Simulation summary

HfS3 (space group Cmcm, #63), (010) plane strained biaxially by +2%, remaining dimensions unchanged / HSE06+D3 / computed smallest direct gap: 1.910 eV / energy relative to the unstrained cell: 7.416 meV/atom / mean in-plane stress, positive in tension: 2.885 GPa [observed: HfS3 (monoclinic ZrSe3-type, P21/m): smallest direct gap = 2.3 eV (nanostructure, UV-vis-NIR absorption)]
BaSrScSbO6 (space group R3, #146) / GGA-PBEsol (remark: doubtful) / hole mass (harmonic mean over directions): 2.152 m_e
Nb5Ga2C3 (space group R-3m, #166) / GGA-PBEsol / density of states within about 0.2 eV of the Fermi level: 0.334 states/eV per atom
rhombohedral perovskite KNbO3, -3% isotropic strain within the (11-20) plane / HSE / computed band gap: 3.47 eV
Cu3AsS4 (space group I-42m, #121) / PET-OMAD-S (machine-learned potential) / shear modulus (Hill average): 28.81 GPa / Young's modulus (Hill average): 77.38 GPa / elastic constant C11: 105.3 GPa / elastic constant C12: 71.38 GPa / elastic constant C13: 70.76 GPa / elastic constant C33: 103.7 GPa [observed: Cu3AsS4 (phase not stated): shear modulus = 47.5 GPa (298 K, ultrasound), Young's modulus = 132 GPa (298 K)]
Ta (space group Im-3m) / GGA-PBEsol / bulk modulus: 209 GPa [observed: bulk modulus = 196.3 GPa (bcc, polycrystal, 298 K)]
LiScTe2 (space group Imm2, #44) / r2SCAN+D3(BJ) / computed band gap: 0.70 eV
Li2HgSnSSe3 (space group Cm, #8) / HSE (remark: doubtful: it includes the strain energy of another functional's geometry) / energy of formation: -0.80 eV per atom
MgIrRhAl (space group F-43m), +1% biaxial strain in the (001) plane / LDA / density of states within about 0.2 eV of the Fermi level: 0.262 states/eV per atom / mean Fermi velocity: 9.399 10⁵ m/s / energy relative to the unstrained cell: 3.018 meV/atom / mean in-plane stress, positive in tension: 3.578 GPa
RhPt5 (space group P4/mmm, #123) / PET-OMat-S (machine-learned potential) / bulk modulus: 239 GPa
NiMgAs (space group F-43m, #216), same cell size and shape as NiZnAs / HSE / density of states within about 0.2 eV of the Fermi level: 0.366 states/eV per atom / largest spin moment on one atom: 0.000 μB
C24H18NPS (space group P-1, #2) / LDA / hole mass (harmonic mean over directions): 4.029 m_e